WGe2 (I4/mmm), (110)-oriented surface, 9.4 Å film
functional: RPBE
theoretical electronic band gap: 0.00 eV

CdHgZnS3 (Cm), (010)-oriented surface, 6.1 Å film
functional: GGA-PBE
theoretical electronic band gap: 1.55 eV

CuAu-ordered GaAs0.5P0.5
functional: HSE
theoretical electronic band gap: 1.70 eV
experiment: GaAs0.5P0.5 (alloy, F-43m): band gap = 2.0 eV (300 K)

Ti3Co3Si2Ge (P-6)
functional: revPBE
theoretical electronic band gap: 0.00 eV

CSi3 (P3m1), (11-20)-oriented surface, 6.7 Å film
functional: r²SCAN
theoretical electronic band gap: 0.36 eV

ZrTi2N3 (Immm), (001)-oriented surface, 9.2 Å film
functional: LDA
theoretical electronic band gap: 0.00 eV

ordered ZrSe0.25S1.75, isolated sheet
functional: GGA-PBEsol
theoretical electronic band gap: 0.89 eV

BaAl4 (I4/mmm), (100) surface, 9.1 Å film
functional: r²SCAN
theoretical electronic band gap: 0.00 eV

GeSi2 (P-3m1), (11-20)-oriented surface, 7.8 Å film, hydrogen-capped
functional: LDA
theoretical electronic band gap: 1.15 eV

HfZrBr7Cl (P1)
functional: HSE06@PBE
theoretical electronic band gap: 4.22 eV

In6Al, (100) surface slab, about 12 Å thick, with Cd for the outermost In
functional: GGA-PBE
theoretical electronic band gap: 0.00 eV

CdZnTe2 (P3m1), (11-20) surface, 6.8 Å film
functional: HSE06@PBE
theoretical electronic band gap: 2.58 eV